DFT results

At the r²SCAN level, Ba2CaTeO6 (Fm-3m) shows a volume per atom of 15 A^3/atom. At the r²SCAN level, K2TaO3(OH) (Cm) shows a volume per atom of 13 A^3/atom. At the r²SCAN level, CsTmS2 (P63/mmc) shows a volume per atom of 28 A^3/atom. At the r²SCAN level, Mg2VN3 (C2/m) shows a volume per atom of 9 A^3/atom. At the r²SCAN level, CaS3Y2 (P-3m1, #164) shows a volume per atom of 22 A^3/atom. At the r²SCAN+rVV10 level, BrIPd (P21/c, #14) shows a volume per atom of 29 A^3/atom. According to r²SCAN, Y(CO3)F (P-62c) has a volume per atom of 10 A^3/atom. According to r²SCAN, Ta2Ti (I4/mmm, #139) has a volume per atom of 18 A^3/atom. According to r²SCAN, A15 Mo3Si (Pm-3n) has a volume per atom of 15 A^3/atom. As measured, Mo3Si (Pm-3n) has a volume of 14.58 Å³/atom (diffraction). At the PBEsol level, LaLiPd2 (Fm-3m, #225) shows a volume per atom of 20 A^3/atom. At the r²SCAN+D4 level, AuCN (P6mm, #183) shows a volume per atom of 17 A^3/atom. According to r²SCAN, Ag2BaSiTe4 (I222, #23) has a volume per atom of 32 A^3/atom. At the optB86b-vdW level, Bi2Br2Ca4Te3 (R-3m, #166) shows a volume per atom of 33 A^3/atom. At the r²SCAN level, B14Hg24O33 (R3, #146) shows a volume per atom of 17 A^3/atom. At the r²SCAN+rVV10 level, Li3NbO4 (Fmm2, #42) shows a volume per atom of 9 A^3/atom. Experimentally, Li3NbO4 (C2/m) has a volume of 9.39 Å³/atom (20 K, diffraction). At the r²SCAN level, Cl6MgZr (Fm-3m, #225) shows a volume per atom of 31 A^3/atom. At the r²SCAN level, K3S4Sb (R3m, #160) shows a volume per atom of 29 A^3/atom. Experimentally, K3S4Sb (Cmc21) has a volume of 29.12 Å³/atom (diffraction). According to r²SCAN+rVV10, ordered Sc0.5Al0.5N (R-3m, #166) has a volume per atom of 10 A^3/atom. According to r²SCAN, O5Ti2Tl2 (C2/m, #12) has a volume per atom of 16 A^3/atom. At the r²SCAN level, HLiS (P4/nmm, #129) shows a volume per atom of 17 A^3/atom. In experiments on HLiS (Ama2), the volume is 15.90 Å³/atom (diffraction). According to r²SCAN, LiCl (P63/mmc) has a volume per atom of 20 A^3/atom. When LiCl (Fm-3m) is measured, the volume is 17.00 Å³/atom (diffraction). According to r²SCAN+rVV10, H7Sr2Y (Imm2, #44) has a volume per atom of 13 A^3/atom. At the PBEsol level, NiAs-type NiBi (P63/mmc) shows a volume per atom of 19 A^3/atom. According to r²SCAN+rVV10, CaLa2S4 (I-42d, #122) has a volume per atom of 23 A^3/atom. According to r²SCAN+rVV10, Br3CsSi (P21/m, #11) has a volume per atom of 36 A^3/atom. According to r²SCAN, BiO3W (Pm-3m, #221) has a volume per atom of 13 A^3/atom. At the r²SCAN level, BaBrO3Ta (Cmc21, #36) shows a volume per atom of 19 A^3/atom. According to r²SCAN, HgCd(SCN)4 (I-4) has a volume per atom of 20 A^3/atom. According to r²SCAN, ILa2P (R-3m, #166) has a volume per atom of 32 A^3/atom. At the r²SCAN+rVV10 level, Bi3Sc (R-3m, #166) shows a volume per atom of 31 A^3/atom. At the r²SCAN level, ZrSnO3 (R-3c) shows a volume per atom of 14 A^3/atom. At the r²SCAN level, AgBiS2 (R-3m, #166) shows a volume per atom of 22 A^3/atom. In experiments on AgBiS2 (P-3m1), the volume is 22.79 Å³/atom (diffraction).